{"compound": "Bi3Al5S12", "space_group": "Ia-3d", "method": "r²SCAN", "mean on site force constant (Bi) [N/m]": 68, "mean on site force constant (Al) [N/m]": 168, "mean on site force constant (S) [N/m]": 130}
{"compound": "beta-silver vanadium trioxide", "space_group": "Cm", "method": "r²SCAN", "elastic constant (C46) [GPa]": 8.9}
{"compound": "SrY2O4", "space_group": "Fd-3m", "method": "r²SCAN", "volume [Å³ per atom]": 17, "observed": "SrY2O4 (Pnma): volume = 14.58 Å³/atom (diffraction)"}
{"compound": "ErAl3C3", "space_group": "P63/mmc", "method": "r²SCAN", "remark": "has imaginary modes; without LO-TO splitting", "highest zone-center phonon frequency [cm⁻¹]": 849}
{"compound": "Ag2Cu2TiS4", "space_group": "I-42m", "system": "at 300 K", "method": "r²SCAN", "frequency below which heat is carried in 100 nm grains (50%) [cm-1]": 30, "frequency below which heat is carried in 100 nm grains (90%) [cm-1]": 123}
{"compound": "Ca4Ag3F12", "space_group": "Im-3", "method": "r²SCAN", "rms displacement along one axis at 298 K (Ag) [Å]": 0.163, "rms displacement along one axis at 298 K (Ca) [Å]": 0.106, "rms displacement along one axis at 298 K (F) [Å]": 0.161}
{"compound": "BiTe (bismuth monotelluride)", "space_group": "P-3m1", "method": "r2SCAN+rVV10", "mean phonon frequency [cm-1]": 80, "Debye temperature of the mean phonon frequency [K]": 153, "widest phonon gap [cm-1]": 0, "zero point energy [meV/atom]": 14.9, "isochoric specific heat at 298 K [J/(g K)]": 0.146}
{"compound": "Heusler TmPd2Sn", "method": "r²SCAN", "superconducting gap without 4f moments [meV]": 0.64, "gap spread without 4f moments [%]": 53, "London penetration depth without 4f moments [nm]": 58, "coherence length without 4f moments [nm]": 100, "Sommerfeld coefficient with phonon enhancement [mJ/(K² mol of formula units)]": 7.8, "states of both spins at Fermi level [per eV per atom]": 0.42}